Experiment gives Ni3 Sn1 (P63/mmc) a formation enthalpy of -97.3 kJ/mol, or -0.252 eV/atom (298 K). According to mBEEF, orthorhombic Ni3 Sn1 (Pmmn, #59) (remark: doubtful: it includes the strain energy of another functional's geometry) has a formation energy of -0.19 eV per atom.

According to RPA@r2SCAN, tetragonal Ru2 V1 Zn1 (P4/mmm, #123) has a formation energy of -0.25 eV per atom.

At the PET-OMat-S (machine-learned potential) level, tetragonal Al1 Ga1 N2 (P-4m2, #115) (periodic 2/2 multilayer) shows a volume of 11.2 Å³ per atom.

At the rSCAN level, tetragonal titanium orthosilicate (TiSiO<sub>4</sub>) (I4<sub>1</sub>md, #109) shows a hole mass (harmonic mean over directions) of 1.566 m_e.

At the PBEsol level, orthorhombic Ni1 Rh1 Y2 (Pmma, #51) (periodic 1/1 multilayer) shows a bulk modulus of 92 GPa.

According to PBEsol, UCo4Sn (F-43m) has a formation energy of -0.12 eV per atom.

According to HSE06, tetragonal Ag1 Hg1 Pd2 (P4/mmm, #123) has a computed band gap of 0.00 eV.

According to HSE06, Li2WS3 (R-3c) has a density of states within about 0.4 eV of the Fermi level of 0.356 states/eV per atom.

According to rMS-RPBEl, cubic Sn1 Ti3 (Pm-3n, #223) has a density of states within about 0.4 eV of the Fermi level of 1.461 states/eV per atom.

According to PBEsol, LaCuAuGa2 (I-4m2) has a formation energy of -0.56 eV per atom.

At the mBEEF level, NiPtSi (P4/nmm) shows a reflectance at 589 nm of 51.31 %, a refractive index at 589 nm of 3.320, an extinction coefficient at 589 nm of 2.934, a refractive index at 193 nm of 1.971 and an extinction coefficient at 193 nm of 1.993.

According to PET-OMat-S (machine-learned potential), cubic La1 Mn4 Zr1 (F-43m, #216) (periodic 1/1 multilayer) has a bulk modulus of 90 GPa.

According to MS0, orthorhombic Au5 Ti1 (Cmmm, #65) (remark: doubtful: it includes the strain energy of another functional's geometry) has a formation energy of -0.27 eV per atom.

At the r2SCAN level, monoclinic Co1 Cu1 Pt1 (C2/m, #12) (remark: doubtful: it includes the strain energy of another functional's geometry) shows a formation energy of -0.05 eV per atom.

At the r2SCAN+D3(BJ) level, a freestanding sheet of As1 Co2 Te2 (180°-twisted bilayer, Te-on-Te stacking) shows a work function of 4.72 eV.

At the HSE06+D3(BJ) level, Bi2Se2ICl (P3m1) (1 + 1 superlattice) shows a volume of 30.4 Å³ per atom.

According to rVV10, monoclinic Nb1 S1 Ta1 (P2<sub>1</sub>/m, #11) (periodic 2/2 multilayer) has a volume of 17.9 Å³ per atom.

According to vdW-DF2, tetragonal Cs2 H2 Pt1 (I4/mmm, #139) has a mean electron effective mass of 0.40 electron masses.

According to HSE06, orthorhombic B2 C1 Ni1 Pt1 Y1 (Cmmm, #65) (periodic 2/2 multilayer) has a computed band gap of 0.00 eV.

At the PBEsol level, RbScS2 (R3m) shows a mean electron effective mass of 0.74 electron masses.

At the OFR2 level, orthorhombic Ge1 Pt1 Si1 Y1 (Amm2, #38) (periodic 1/1 multilayer) shows a computed band gap of 0.00 eV.

At the PBEsol level, tetragonal Al3 Co2 Fe2 Si1 (P4mm, #99) (periodic 2/2 multilayer) shows a volume of 11.1 Å³ per atom.

At the MACE-MPA-0 (machine-learned potential) level, Sr2Y2O4IBr (P4mm) (2 + 2 superlattice) shows a volume of 22.6 Å³ per atom.

At the rSCAN level, orthorhombic Mo2 Ni1 Rh1 (Pmmn, #59) (remark: doubtful: it includes the strain energy of another functional's geometry) shows a formation energy of -0.09 eV per atom.

At the r2SCAN level, hexagonal Ge1 Ir2 Sn1 (P-6m2, #187) (periodic 3/3 multilayer) shows a reflectance at 589 nm of 61.81 %, a refractive index at 589 nm of 2.119, an extinction coefficient at 589 nm of 3.531, a refractive index at 193 nm of 1.885 and an extinction coefficient at 193 nm of 2.629.

As measured, SnSb (Fm-3m) has a volume of 28.79 Å³/atom (diffraction). According to PET-OMAD-S (machine-learned potential), orthorhombic tin antimonide (SnSb) (Pmna, #53) (periodic 4/4 multilayer) has a volume of 27.5 Å³ per atom.

At the AM05 level, trigonal Bi1 Cu1 In2 Pd1 (P3m1, #156) shows a density of states within about 0.4 eV of the Fermi level of 0.397 states/eV per atom.

According to vdW-DF-cx, tetragonal Cu2 In1 Ni2 Y1 (P-4m2, #115) (periodic 2/2 multilayer) has a density of states within about 0.4 eV of the Fermi level of 0.657 states/eV per atom.

At the PBEsol level, tetragonal Pd1 Pt1 Si1 (P4/mmm, #123) (periodic 2/2 multilayer) shows a density of states within about 0.4 eV of the Fermi level of 0.329 states/eV per atom, a shear modulus (Hill average) of 64.40 GPa, a Young's modulus (Hill average) of 174.9 GPa, a Poisson's ratio (Hill average) of 0.358, a longitudinal speed of sound in a polycrystal of 4.927 km/s and a transverse speed of sound in a polycrystal of 2.316 km/s.

At the r2SCAN level, rhombohedral Cr1 Cu2 Sb1 Te4 (R-3m, #166) (periodic 1/1 multilayer) shows a formation energy of 0.00 eV per atom.

At the LDA level, In2H2SeS (P-1) (2 + 2 superlattice) shows a hole mass (harmonic mean over directions) of 1.945 m_e.

At the PET-OMat-S (machine-learned potential) level, tetragonal Al4 Co1 Fe1 (P4/mmm, #123) shows a formation energy of -0.38 eV per atom.